First-principles data

According to r2SCAN+rVV10, CuMgNiCoSe4 (P21/m, No. 11) (remark: the magnetic order is undecided) has a largest atomic moment of 2.26 μB, a magnetisation of 0.03 T and a size of the spin polarisation at Fermi level of 12 %. According to r2SCAN+U, Li2V(PO4)F2 (P21/m, No. 11) has a bulk modulus of 70 GPa. According to DFT (r2SCAN), the (100) surface plane of FeNiGe (Cmcm, No. 63) has a surface energy of 1.45 J/m2. According to r2SCAN+U, LiCaCu3Os3O12 (R-3, No. 148) (remark: the magnetic order is undecided) has a magnetic moment of 0.20 μB/atom. At the DFT (PBEsol) level, the (103) surface plane of Zn11Sn3Ge4Sb2Te10 (I-4m2, No. 119) shows a surface energy of 0.48 J/m2. According to DFT (r2SCAN), Cu2PdGeO5 (P2/m, No. 10) has a formation energy of -1.03 eV/atom. According to HSE06 fit to orders, Monte Carlo, TiTcO4 (I41md, No. 109) (transition: Néel) has a Néel temperature by the fit to orders in HSE06 of 100 K. According to DFT (r2SCAN), CuSc2O4 (P21/c) has a volume of 11.5 Å³/atom. According to DFT (r2SCAN), Ni2SiO4 (Pnma) has a bulk modulus of 165 GPa. In experiments on it, the bulk modulus is 165 GPa (olivine, 300 K, Brillouin spectroscopy). According to r2SCAN+rVV10, GeV2S7 (P1, No. 1) has a formation energy of -0.74 eV/atom. At the DFT (r2SCAN) level, Ti4MoC3N2 (P63/mmc, No. 194) shows a formation energy of -1.23 eV/atom. According to r2SCAN+U, Li3MnO4 (Pnma, No. 62) has a bulk modulus of 68 GPa.